First-principles data

Compound	Symmetry	Case	Functional	Remark	Result	measured
fcc Ir	Fm-3m	+1.2% uniaxial strain along [001]	PBE	-	density of states within about 0.2 eV of the Fermi energy 0.960 states/eV per atom; average electron speed at the Fermi level 7.684 10⁵ m/s; ħω_p (directional average) 10.41 eV; ħω_p,ab 10.40 eV; unscreened plasma frequency along c 10.44 eV; ρ_0λ averaged over transport directions 3.729 10⁻¹⁶ Ω m²	Ir (Fm-3m): product of resistivity and mean free path 3.8 10⁻¹⁶ Ω m² (film, 295 K, by Fuchs' model, Fuchs-Sondheimer fit of resistivity against thickness)
WC-type niobium mononitride	-	under uniaxial strain of +2% in the [112̄0] direction	PBEsol	-	density of states within about 0.2 eV of the Fermi energy 0.115 states/eV per atom; ħω_p (directional average) 1.708 eV; ρ_0λ averaged over transport directions 59.11 10⁻¹⁶ Ω m²; energy difference ΔE with respect to the unstrained lattice 6.743 meV/atom; uniaxial stress (+ tensile, − compressive) 9.703 GPa	NbN (Fm-3m): plasma energy 9.15 eV (film, Drude-Lorentz fit to a published dielectric function)
lithium fluoride	Fm3̄m, No. 225	+2% (111) biaxial strain	WC	-	atomic volume 9 Å³ per atom	unstrained LiF (Fm-3m): volume 8.17 Å³/atom (diffraction)
rhombohedral antimony	R3̄m, No. 166	+2% (0001) biaxial strain	PBE	doubtful: the k-mesh, or the interpolation on it, may be too coarse	density of states within about 0.2 eV of the Fermi energy 0.069 states/eV per atom	-
Sc₂AlN₃	P3̄m1, No. 164	-	HSE06	-	calculated direct band gap 3.045 eV	-
zinc-blende GaP	F-43m	-	PET-OMAD-S (machine-learned potential)	-	bulk modulus B 78 GPa	bulk modulus 88 GPa (293 K)
hcp rhenium	-	-	PET-OMAD-S (machine-learned potential)	-	Voigt–Reuss–Hill shear modulus 131.1 GPa; aggregate Young's modulus Y (VRH) 347.5 GPa; elastic stiffness c11 509.0 GPa; elastic stiffness c12 254.5 GPa; elastic stiffness c13 237.7 GPa; elastic stiffness c33 502.4 GPa	shear modulus 180 GPa (polycrystal), Young's modulus 461 GPa (polycrystal, 293 K, as wrought), C11 613 GPa (hcp, single crystal), C12 270 GPa (single crystal, 298 K, adiabatic), C13 195.9 GPa (hexagonal, single crystal, 293 K, ultrasonic), C33 682.7 GPa (single crystal, 298 K)
VZrTi₂N₂	Amm2, No. 38	-	PBEsol	-	density of states within about 0.2 eV of the Fermi energy 0.540 states/eV per atom; ħω_p (directional average) 3.322 eV; ρ_0λ averaged over transport directions 15.10 10⁻¹⁶ Ω m²	-
AlB2-type zirconium diboride	-	-0.8% (112̄0) biaxial strain	PBEsol	without LO-TO splitting	highest optical phonon frequency at Γ 809 cm^-1	-
CaMg₂Bi₂	P3̄m1, No. 164	at a pressure of 1 GPa	PET-OMAD-S (machine-learned potential)	without LO-TO splitting	highest optical phonon frequency at Γ 237 cm^-1	-
In₂SbP	P4̄m2, No. 115	-	LDA	-	energy of mixing ΔE_mix (reference states: InP and InSb, both in space group F4̄3m) 48.68 meV/atom	-
Tl₂Bi₂TeSe₃	Cm, No. 8	-	PBEsol	-	atomic volume 30 Å³ per atom	-
ScAl2GaN4	R-3m	-	PET-OMAD-S+D3(BJ) (machine-learned potential)	-	atomic volume 9 Å³ per atom	-
B2 CuSc	Pm3̄m, No. 221	-	PBEsol	-	electron-phonon coupling constant λ 0.423; electronic mean free path ℓ at room temperature 4.605 nm	-
hexagonal diamond Si	P63/mmc	-3% biaxial strain in the (10-10) plane	PBEsol	-	transverse wave speed c_T in a polycrystalline solid 4.763 km/s; Debye temperature from elastic constants 590.9 K	unstrained Si (Fd-3m): transverse speed of sound 5.35 km/s (298 K, isotropic average from elastic moduli); unstrained Si (phase not stated): Debye temperature 658 K (1 to 100 K, calorimetric)
Ru₃Rh	P6̄m2, No. 187	-	PBEsol	-	atomic volume 13 Å³ per atom	-
InTe	Fm-3m	-	LDA	-	density of states within about 0.2 eV of the Fermi energy 0.424 states/eV per atom; average electron speed at the Fermi level 10.88 10⁵ m/s	-
cesium auride	Pm3̄m, No. 221	+1.6% (110) biaxial strain	PBEsol on HSE06 bands with spin–orbit coupling	-	one-third of the trace of the electron mobility tensor at room temperature 149.9 cm²/(V s); 300 K electron mobility averaged within the strain plane 149.3 cm²/(V s); cross-plane electron mobility (normal to the strained plane, 300 K) 151.1 cm²/(V s); directionally averaged hole mobility at room temperature 316.1 cm²/(V s); hole mobility at room temperature averaged over directions in the strained plane 309.6 cm²/(V s); hole mobility perpendicular to the strained plane at room temperature 329.2 cm²/(V s)	-
B2 MgAu	Pm3̄m, No. 221	under uniaxial strain of -2.4% in the [001] direction, other dimensions fixed	PBEsol	-	average nearest-neighbor distance ⟨d_NN⟩ 2.800 Å; min. Mg–1NN distance 2.800 Å; longest center-to-vertex distance in the Mg coordination polyhedron 2.800 Å	-
B1 barium sulphide	-	at a pressure of 0.5 GPa	LDA	-	bulk modulus B 53 GPa	BaS (Fm-3m): bulk modulus 55.1 GPa (high-pressure X-ray diffraction)
Ti₂HfC₂N	I4mm, No. 107	-	PBEsol	-	basal-plane ρλ 12.68 10⁻¹⁶ Ω m²; ρλ product along [001] 11.89 10⁻¹⁶ Ω m²; Voigt-Reuss-Hill Poisson ratio ν_VRH 0.198; polycrystalline longitudinal elastic wave velocity v_l 8.047 km/s; transverse wave speed c_T in a polycrystalline solid 4.937 km/s; Debye temperature from elastic constants 739.6 K	-
Zr₄CN₃	P4/mmm, No. 123	-	WC	-	atomic volume 12 Å³ per atom	-
CdHg₃S₄	Cm, No. 8	-	PBE	doubtful: it includes the strain energy of another functional's geometry	energy of mixing ΔE_mix (reference states: CdS and HgS, both in space group P63mc) 2.378 meV/atom	-
rhombohedral aluminium carbide	-	under uniaxial strain of +0.75% in the [0001] direction	PET-OMat-S (machine-learned potential)	-	average κ_L at room temperature 22.41 W m-1 K-1; in-plane (⊥ c) lattice thermal conductivity at room temperature 23.57 W m-1 K-1; c-axis lattice thermal conductivity at room temperature 20.08 W m-1 K-1; isotopically pure lattice thermal conductivity κ_pure at room temperature, averaged over x, y and z 22.45 W m-1 K-1	-